compound	space group	functional	bulk elastic modulus [GPa]	measured
PbY4N3	P63/mmc	DFT (r2SCAN)	122	-
BaGa2Se4	Cccm	DFT (r2SCAN)	30	-
rock-salt YS	Fm-3m	DFT (r2SCAN)	100	bulk modulus 93 GPa (powder, high-pressure energy-dispersive XRD)
Y2Si3	Imm2	DFT (r2SCAN)	82	-
BaZn2Sb2	Pnma	r²SCAN+rVV10	48	-
YScZr8N10	P4/m	DFT (r2SCAN)	248	-
wurtzite cadmium monosulfide	P63mc	DFT (r2SCAN)	60	bulk modulus 59 GPa (hexagonal, 293 K, polycrystal average from single-crystal data)
In2AsP	P-4m2	DFT (r2SCAN)	63	-